monoclinic Mg3 N6 Ti2 V1 (C2/m) by r2SCAN meta-GGA → cell volume per atom 10 Å^3/atom
monoclinic Ge2 S6 Si1 (C2/c) by r²SCAN+rVV10 → cell volume per atom 24 Å^3/atom
cubic Cu1 Li1 Mn3 Se4 (P-43m) by r2SCAN meta-GGA → cell volume per atom 22 Å^3/atom
Al2TiS4 (Pmmn) by r²SCAN+rVV10 → cell volume per atom 18 Å^3/atom
monoclinic La1 O4 Sr1 V1 (Cc) by r2SCAN meta-GGA → cell volume per atom 13 Å^3/atom
tetragonal Cr1 Y1 (P4/nmm) by r2SCAN meta-GGA → cell volume per atom 24 Å^3/atom
monoclinic Al3 Cu1 O5 (C2/m) by r2SCAN meta-GGA → cell volume per atom 9 Å^3/atom
CoVN2 (Pna21) by r2SCAN meta-GGA → cell volume per atom 11 Å^3/atom
orthorhombic Ge3 Ni1 (Cmce) by r2SCAN meta-GGA → cell volume per atom 16 Å^3/atom
triclinic Bi1 Ge1 S4 (P-1) by r2SCAN meta-GGA → cell volume per atom 30 Å^3/atom
Bi2Cu2Se5 (R-3m) by r²SCAN+rVV10 → cell volume per atom 25 Å^3/atom
cubic Fe2 Ni3 O12 Y3 (Ia-3d) by r²SCAN+U → cell volume per atom 12 Å^3/atom
monoclinic Al1 O5 Sb1 Sr2 (P21) by r2SCAN meta-GGA → cell volume per atom 15 Å^3/atom
orthorhombic O5 Ta1 Y2 (Pnma) by r2SCAN meta-GGA → cell volume per atom 13 Å^3/atom
hexagonal B2 In1 Ir3 (P-62m) by r2SCAN meta-GGA → cell volume per atom 13 Å^3/atom
hexagonal Cu1 Sb1 (P63/mmc) by r²SCAN+rVV10 → cell volume per atom 19 Å^3/atom
monoclinic Co1 In2 Y1 (P2/m) by r2SCAN meta-GGA → cell volume per atom 22 Å^3/atom
monoclinic Mo2 O6 Zr1 (P21/c) by r2SCAN meta-GGA → cell volume per atom 12 Å^3/atom
monoclinic Lu1 O6 Rb1 W1 Zn1 (P21) by r²SCANh → cell volume per atom 14 Å^3/atom
cubic Ge1 In4 Na1 Sb3 (P-43m) by r²SCAN+rVV10 → cell volume per atom 31 Å^3/atom
orthorhombic Be1 Fe2 (Cmcm) by GGA-PBEsol → cell volume per atom 10 Å^3/atom
hexagonal Cr2 F15 Li1 Re2 (P6322) by r²SCAN+U → cell volume per atom 12 Å^3/atom
orthorhombic Hf2Si (dihafnium silicide) (Fddd) by r2SCAN meta-GGA → cell volume per atom 19 Å^3/atom
triclinic Br2 F9 Nb3 O2 (P-1) by rev-vdW-DF2 → cell volume per atom 18 Å^3/atom
hexagonal FeF3 (iron(III) fluoride) (P63/mmc) by r²SCAN+U → cell volume per atom 14 Å^3/atom; vs observed: FeF3 (R-3c): volume 12.98 Å³/atom (diffraction)
La4CuIn12 (Im-3m) by r2SCAN meta-GGA → cell volume per atom 26 Å^3/atom
Nb6Mn6ZnGaSi4 (Pmm2) by r2SCAN meta-GGA → cell volume per atom 15 Å^3/atom
NaCu2MnTc4O12 (Immm) by r²SCAN+U+rVV10 → cell volume per atom 10 Å^3/atom
TaGe9 (Cmcm) by r2SCAN meta-GGA → cell volume per atom 22 Å^3/atom
cubic Au4 Hf5 In3 (P-43m) by r2SCAN meta-GGA → cell volume per atom 23 Å^3/atom
monoclinic Ca2 O5 Sr3 (P21/m) by r2SCAN meta-GGA → cell volume per atom 16 Å^3/atom
orthorhombic Ge1 Nb1 O5 Sb1 (Cmcm) by r²SCAN+rVV10 → cell volume per atom 13 Å^3/atom